As measured, ZnTe (zinc blende, F-43m) has a highest zone-centre phonon of 177 cm⁻¹ (single crystal, 300 K, off-resonance Raman). PBEsol gives wurtzite ZnTe [P63mc] (remark: without LO-TO splitting) a highest zone-center phonon of 184 cm-1.
BLYP gives LaIr3Ni2 [P6/mmm, #191] (remark: doubtful: it includes the strain energy of another functional's geometry) a formation energy of -0.5 eV/atom.
r2SCAN predicts that MgLu2HfO6 [R3] has a volume of 12 Å³/atom.
rVV10 gives Si8H19AlCl2N2 [P21, #4] (remark: doubtful) an electron effective mass of 2.43 m_e.